First-principles data

PBE run on orthorhombic HfSi2O6 [#21], -1% [010] uniaxial strain finished: a = 5.220 angstrom, lattice parameter b = 9.802 angstrom, lattice parameter c = 6.053 angstrom, mass per unit volume = 3.546 g/cc, average nearest-neighbor distance ⟨dNN⟩ = 1.663 angstrom, shortest bond length from Hf to its first coordination sphere = 1.945 angstrom
r2SCAN run on trigonal ZnAg2SiH8 [#156] (remark: doubtful: it includes the strain energy of another functional's geometry) finished: E_form = 0.4 eV atom⁻¹
r2SCAN run on RuCo3PdSi10 [Imm2] finished: near-Fermi-level density of states (DOS, window half-width ≈ 0.4 eV) = 0.346 states/eV per atom
r2SCAN run on AlSb [F-43m] finished: average electron effective mass = 0.30 m_0 [expt.: electron mass = 0.39 m_e (300 K)]
PBEsol run on monoclinic AlCu3Ni2 [#6] finished: near-Fermi-level density of states (DOS, window half-width ≈ 0.4 eV) = 0.758 states/eV per atom, spin polarization near the Fermi level = -21.30 %, highest spin moment of any atom = 0.322 Bohr magnetons
r2SCAN run on hexagonal TiO2 [#180] (remark: doubtful: it includes the strain energy of another functional's geometry) finished: E_form = -3.2 eV atom⁻¹ [expt.: TiO2 (rutile, P42/mnm): formation enthalpy = -942 kJ/mol (298 K)]
PBEsol run on monoclinic Co2NiTiSi2 [#14] finished: shortest bond length from Ti to its first coordination sphere = 2.573 angstrom, maximum first-shell bond length around titanium = 2.767 angstrom
PBE+D3(BJ) run on tetragonal SnZnO2 [#129] finished: mass per unit volume = 6.048 g/cc, average nearest-neighbor distance ⟨dNN⟩ = 2.079 angstrom, a = 3.885 angstrom, lattice parameter c = 7.862 angstrom, average distance from the Zn site to its 4 nearest neighbors = 2.021 angstrom
MACE-MPA-0+D3(BJ) (machine-learned potential) run on TaNbAs2 [Imm2], +2.4% biaxial strain in the (100) plane, other dimensions held finished: elastic strain energy = 25.98 meV/atom, mean in-plane stress σ∥ (positive = tensile) = 9.486 GPa
PBE run on monoclinic CoRuSi2 [#4] finished: net spin moment = 0.2 Bohr magnetons per atom
PBE run on Cd4ZnTe5 [Imm2], -1.5% biaxial strain in the (001) plane finished: V/N = 34 A^3/atom
PBE+U run on trigonal SrBVO5 [#152] finished: V/N = 13 A^3/atom
PBEsol run on In3O4Cl [P4/mmm], on the lattice of Y3O4Cl (remark: doubtful) finished: near-Fermi-level density of states (DOS, window half-width ≈ 0.2 eV) = 0.029 states/eV per atom
PBEsol run on monoclinic PbSi5Ge5C [#8] finished: mass per unit volume = 4.839 g/cc, average nearest-neighbor distance ⟨dNN⟩ = 2.260 angstrom, a = 12.77 angstrom, lattice parameter b = 3.899 angstrom, lattice parameter c = 11.00 angstrom, β angle of the conventional unit cell = 115.1 deg
PBE+D3 run on Si2GeC [Cm], at 4 GPa finished: calculated band gap Eg = 0.0 eV
PBEsol run on 18R-ZnS, -1% [0001] uniaxial strain finished: average electron effective mass = 0.17 m_0 [expt.: unstrained ZnS (phase not stated): electron mass = 0.28 m_e (at Γ)]
r2SCAN run on hexagonal Cu2AgCo [#191] finished: near-Fermi-level density of states (DOS, window half-width ≈ 0.4 eV) = 0.536 states/eV per atom, spin polarization near the Fermi level = -47.24 %, highest spin moment of any atom = 2.010 Bohr magnetons
GW (G0W0 from PBEsol) run on cubic Li2O [#225] finished: calculated band gap Eg = 7.4 eV [expt.: band gap = 8.0 eV (single crystal)]
GLLB-SC run on trigonal AlGaN2 [#156], uniaxial [1-100] strain of +2%, laterally clamped finished: average electron effective mass = 0.25 m_0
MACE-MPA-0 (machine-learned potential) run on TiSi3O8 [R3m], +3.38% shear strain between [0001] and [1-100] finished: elastic strain energy = -2.368 meV/atom, shear stress σs = 1.127 GPa
PET-OMAD-S (machine-learned potential) run on triclinic InAlGa2Y2N6 [#1], -0.75% [001] uniaxial strain finished: elastic strain energy = 0.307 meV/atom, uniaxial stress σ (positive in tension) = -0.951 GPa
rev-vdW-DF2 run on LiF [I4/mmm] (remark: without LO-TO splitting) finished: maximum zone-center phonon frequency (no LO-TO splitting) = 457 cm^-1 [expt.: LiF (Fm-3m): highest zone-centre phonon = 305.2 cm⁻¹]
LDA run on trigonal CdF2 [#164] finished: V/N = 12 A^3/atom [expt.: CdF2 (Fm-3m): volume = 13.03 Å³/atom (diffraction)]
PET-OMat-S (machine-learned potential) run on α-FeF3, (0001) plane strained biaxially by +3% (remark: doubtful: the cell's symmetry or starting geometry may have kept it from a lower structure) finished: V/N = 15 A^3/atom [expt.: unstrained FeF3 (R-3c): volume = 12.98 Å³/atom (diffraction)]
LDA run on rock-salt HfN finished: near-Fermi-level density of states (DOS, window half-width ≈ 0.2 eV) = 0.302 states/eV per atom
PBE run on monoclinic GaTi2SeS2 [#5], +2.4% [010] uniaxial strain finished: near-Fermi-level density of states (DOS, window half-width ≈ 0.2 eV) = 0.664 states/eV per atom, elastic strain energy = 2.245 meV/atom, uniaxial stress σ (positive in tension) = 1.560 GPa
PBE run on V2O5 [Cmmm] finished: V/N = 12 A^3/atom [expt.: V2O5 (Pmmn): volume = 12.65 Å³/atom (diffraction)]
BLYP run on W4VN5 [I4/m], at 1.5 GPa finished: calculated band gap Eg = 0.0 eV
rev-vdW-DF2 run on Ge2SbGaTe5 [P3m1], -0.8% biaxial strain in the (0001) plane finished: out-of-plane strain normal to (0001) = 0.897 %
PBEsol run on tetragonal Sn2SrPbO6 [#123] finished: average electron effective mass = 0.23 m_0
rVV10 run on MoAsBr [P-6m2] finished: bulk modulus B = 49 GPa
revPBE run on trigonal AlGa [#164], (0001) plane strained biaxially by +3.6% finished: near-Fermi-level density of states (DOS, window half-width ≈ 0.2 eV) = 0.383 states/eV per atom